Simulation summary

| crystal | symmetry | case | functional | remark | result | expt. |
|---|---|---|---|---|---|---|
| AlInP$_{2}$ | I-42d | - | r2SCAN+rVV10 | - | theoretical density 3.72 g/cm³; cohesive energy of the solid 3.91 eV/atom | - |
| Al$_{2}$FeRe | P4/nmm | - | r2SCAN meta-GGA | - | mean atomic volume 13.1 Å^3/atom | - |
| WTi$_{2}$B$_{2}$P$_{2}$ | P6$_{3}$/mmc | spin-paired calculation | r2SCAN meta-GGA | - | bulk elastic modulus 215 GPa | - |
| TlNaRb$_{2}$F$_{6}$ | Fm-3m | - | DD-r2SCANH with spin-orbit coupling | - | theoretical electronic band gap 8.95 eV | - |
| GeNBr | C2 | - | r2SCAN+rVV10 | - | mean atomic volume 22.1 Å^3/atom | - |
| Sc$_{2}$CS | R-3m | - | HSE06 hybrid DFT | - | theoretical electronic band gap 0.19 eV | - |
| W$_{4}$B$_{2}$C$_{3}$ | R-3m | - | r2SCAN meta-GGA | - | G 275.4 GPa; Young's modulus of elasticity 666 GPa | - |
| BiCd4O(BO3)3 | Cm | - | DFT (PBE) | - | net magnetization 0.00 Bohr magnetons per atom | - |
| SnCoF$_{6}$ | R-3 | - | DFT (PBE) | - | theoretical smallest direct gap 0.83 eV | - |
| Rb3YBr6 | R3 | - | an optimally tuned hybrid (PBE-based, with a spin-orbit correction) | - | theoretical band gap indirectness (E$_{dir}$ − E$_{g}$) from the optimally tuned hybrid 0.00 eV | - |
| strontium lutetium oxide | Cmcm | - | DFT (PBEsol) | - | direction-averaged CLTE (PBEsol, full QHA, T = 300 K) 9.8 ppm/K; proportion of the expansion from γ > 0 modes offset by γ < 0 modes at 300 K in PBEsol 0.0 % | - |
| Pb7Te2Cl10 | Pm | - | DFT (PBE) | - | formation energy per atom -0.98 eV/atom | - |
| Ni$_{2}$La$_{2}$BaO$_{7}$ | I4/mmm | - | DFT (PBEsol) | - | net magnetization 0.00 Bohr magnetons per atom | - |
| V3WMn8Al2Si2 | P4/mmm | - | r2SCAN meta-GGA | with spin-orbit coupling | decomposition energy ΔE$_{d}$ (compound minus competing phases) 63 meV per atom | - |
| BiCsSe$_{2}$ | C2/c | - | HSE06 hybrid DFT | - | theoretical smallest direct gap 2.37 eV | - |
| Nb$_{2}$KO$_{5}$ | P2$_{1}$/m | - | r2SCAN meta-GGA | - | theoretical density 4.02 g/cm³; cohesive energy of the solid 6.20 eV/atom; DOS at E$_{F}$ 0.157 per eV per atom | - |
| LiLaTa2O7 | I-4m2 | - | HSE06 hybrid DFT | - | formation energy per atom -3.04 eV/atom | - |
| Al$_{2}$CeSi$_{2}$ | P-3m1 | - | r2SCAN meta-GGA | - | net magnetization 0.23 Bohr magnetons per atom | - |
| Ti$_{2}$PbCBi$_{2}$ | P6$_{3}$/mmc | - | r2SCAN meta-GGA | - | net magnetization 0.00 Bohr magnetons per atom | - |
| LiScTiO4 | Cmcm | - | r2SCAN meta-GGA | - | net magnetization 0.00 Bohr magnetons per atom | - |
| LaHg2 | P6/mmm | - | r2SCAN meta-GGA | - | theoretical density 11.27 g/cm³; DOS at E$_{F}$ 0.69 per eV per atom | - |
| Mo$_{2}$BaO$_{4}$ | P2/c | - | r2SCAN+U | - | mean atomic volume 15.5 Å^3/atom | - |
| NiCoSe2 | P-4m2 | - | r2SCAN meta-GGA | - | net magnetization 0.26 Bohr magnetons per atom | - |
| Mo$_{3}$W$_{3}$K$_{2}$Se$_{6}$ | P-6 | - | r2SCAN with spin-orbit coupling | - | VBM spin splitting (r2SCAN) 5 meV; CBM spin splitting (r2SCAN) 4 meV; valence-band-edge valley splitting calculated with r²SCAN 5 meV | - |
| half-Heusler MgAuSn | F-43m | - | r2SCAN meta-GGA | - | mean atomic volume 22.2 Å^3/atom | volume 21.95 Å³/atom (diffraction) |
| FeMg$_{2}$EuH$_{8}$ | P-3m1 | - | r2SCAN meta-GGA | - | theoretical density 4.01 g/cm³; decomposition energy ΔE$_{d}$ (compound minus competing phases) -18 meV per atom; cohesive energy of the solid 2.84 eV/atom | - |
| Cd$_{2}$Na$_{2}$O$_{3}$ | I4$_{1}$md | - | DFT (PBE) | - | net magnetization 0.00 Bohr magnetons per atom | - |
| P$_{4}$Br$_{3}$Cl$_{11}$ | R3 | - | r2SCAN+D4 | - | theoretical density 2.29 g/cm³; decomposition energy ΔE$_{d}$ (compound minus competing phases) 48 meV per atom | - |
| rubidium fluoroborate | P4/nbm | - | HSE06 hybrid DFT | - | theoretical smallest direct gap 9.80 eV | - |
| lithium tetrahydrogallate | Cmcm | - | r2SCAN meta-GGA | - | mean atomic volume 11.2 Å^3/atom | - |
| manganic fluoride | P2$_{1}$/c | - | r2SCAN+U | - | largest atomic magnetic moment 3.31 Bohr magnetons; magnetization 0.89 T; ferromagnetic stabilization energy relative to the lowest competing magnetic order 10.5 meV per magnetic atom | MnF3 (monoclinic, C2/c): ordered moment 4 μB (for Mn, 4.2 K) |
| 4H-carborundum | - | - | r2SCAN meta-GGA | - | formation energy per atom -0.30 eV/atom | formation enthalpy -66.6 kJ/mol (4H) |